Simulation summary

Compound & Space group & Functional & Atomic volume [A^3/atom] & expt. \\
\hline
Mg6Ni & P-1, #2 & r2SCAN & 19.6 & - \\
LaNiAl5 & P4/mmm, #123 & r2SCAN & 18.5 & - \\
Hf6TaSn & Pm-3, #200 & r2SCAN & 21.5 & - \\
CuIn2Se4 & I-4 & r²SCAN+rVV10 & 25.7 & - \\
RbNaMoF6 & P-31c & r²SCAN+U & 18.7 & - \\
CsCr2ZrO8 & P-3m1, #164 & r²SCAN+U & 18.8 & - \\
MgZr5Ni6 & Immm & r2SCAN & 16.2 & - \\
ZrTaMo2 & Imm2, #44 & r2SCAN & 17.6 & - \\
Li2ScO2F & Pmmn, #59 & r2SCAN & 9.6 & - \\
SrMgAgZn2 & Imm2, #44 & r2SCAN & 22.4 & - \\
PuPd & Pnma, #62 & r2SCAN & 23.4 & volume = 23.62 Å³/atom (diffraction) \\
Ba4Ir & I41/amd, #141 & r2SCAN & 48.0 & - \\
Sc2HfGa5 & I4mm, #107 & r2SCAN & 17.9 & - \\
CaFe2O4-type NaTi2O4 & - & r²SCAN+U & 10.5 & volume = 10.51 Å³/atom (diffraction) \\
Sr8Fe2Ru2O13 & C2/m & r²SCAN+U & 14.8 & - \\
AcCoSeO6 & P312, #149 & r²SCAN+U & 12.6 & - \\